Simulation summary

Compound	Space group	System	Method	Remark	Result	expt.
Y2Sb	#129	-	OFR2	doubtful: it includes the strain energy of another functional's geometry	ΔHf -0.92 eV atom⁻¹	-
K2AuSb	#63	neutral potassium self-interstitial (K_i), 32-atom supercell, elemental reference states	r²SCAN+D3(BJ)-ATM	doubtful: it includes the strain energy of another functional's geometry	formation enthalpy 1.12 eV	-
Mg2Pd2In3	#12	(100) slab, 9.1 Å slab	GGA-PBEsol	-	workfunction 3.99 eV	-
1T-PdSe2	P-3m1	sheet, 2 layers	r²SCAN+D3(BJ)	-	workfunction 5.14 eV	PdSe2 (puckered pentagonal layered, Pbca): work function 4.88 eV (film, 20 layers, Kelvin probe force microscopy)
Y3Zn2Ga	#123	neutral zinc-site vacancy (V_Zn), 24-atom supercell, elemental reference states	OFR2	doubtful: it includes the strain energy of another functional's geometry	formation enthalpy 1.40 eV	-
FePd2Pt2	#8	-	EAM (force field)	-	K0 258 GPa	-
Ti3Ni3Ge2Si	P-62m	(10-10) surface, 16.0 Å film	r²SCAN	-	surface energy γ 2.37 J/m2	-
WSSe	#62	2D sheet, 1L	r²SCAN	-	conduction band minimum below the vacuum level 3.74 eV	-
GdAg2	#139	(101) slab, 13.7 Å slab	r²SCAN	-	electronic density of states near the Fermi level (within about 0.2 eV) 0.583 states/eV per atom; electron spin polarization in an energy window around EF 9.08 %; largest atomic spin magnetic moment 7.325 μB	-
Ta2Nb4CN5	#187	-	r²SCAN+D3(BJ)	-	electronic density of states near the Fermi level (within about 0.4 eV) 0.275 states/eV per atom	-
K2Pb2Ge2O7	#147	-	r²SCAN	-	a-axis lattice constant 5.792 Å; lattice parameter c 7.913 Å; theoretical density 5.416 g cm⁻³; ⟨dNN⟩ 1.986 Å; mean bond length at the Pb site for 3-fold coordination 2.209 Å	-
RaAs3	#12	substitutional cesium impurity at the radium site (Cs_Ra), 1/8 substitution	MS0	doubtful: it includes the strain energy of another functional's geometry	substitutional energy 1.54 eV	-